DFT results

Within DFT (r2SCAN), indium monotelluride (Fm-3m) is found to have a computed electronic band gap of 0.00 eV. Experiment gives InTe (tetragonal TlSe-type, I4/mcm) a band gap of 0.4 eV (77 K, scanning tunnelling spectroscopy).

calcium hexafluorotitanate (Fm-3m) was studied in Hartree-Fock, where its computed electronic band gap equals 18.12 eV.

Ba2MgIn3 (Cm) ((001) plane strained biaxially by +1.5%, remaining dimensions unchanged) was studied in HISS, where its computed electronic band gap equals 0.00 eV.

magnesium orthosilicate (P-3m1) ((0001) plane strained biaxially by +1.5%, remaining dimensions unchanged) was studied in DSH, where its computed electronic band gap equals 8.60 eV. Experimentally, unstrained Mg2SiO4 (forsterite, olivine, Pnma) has a band gap of 8.8 eV (approximate).

Ba2TiNbO6 (Fm-3m) was studied in PBEsol+DMFT, where its computed electronic band gap equals 0.00 eV.

Within evGW@r²SCAN, Li3AgCl4 (R3m) is found to have a computed electronic band gap of 5.99 eV.

Within HSE12s+SOC, NbW2Mo (Fm-3m) is found to have a computed electronic band gap of 0.00 eV.

Within hybrid DFT (HSE06), NaSrCaInBr6 (R3) is found to have a computed electronic band gap of 4.30 eV.

Within HISS, K2GaF5 (P4/mmm) is found to have a computed electronic band gap of 9.20 eV.

rutile germania (P4_2/mnm) was studied in revM11, where its computed electronic band gap equals 9.68 eV. In the lab, it shows a band gap of 4.68 eV (rutile).

Sr2K3TlO4 (Cm) was studied in HSE06+D3(BJ), where its computed electronic band gap equals 2.49 eV.

ordered Hg0.5Zn0.5SnSe2 (C2/m) was studied in rev-vdW-DF2, where its computed electronic band gap equals 0.00 eV.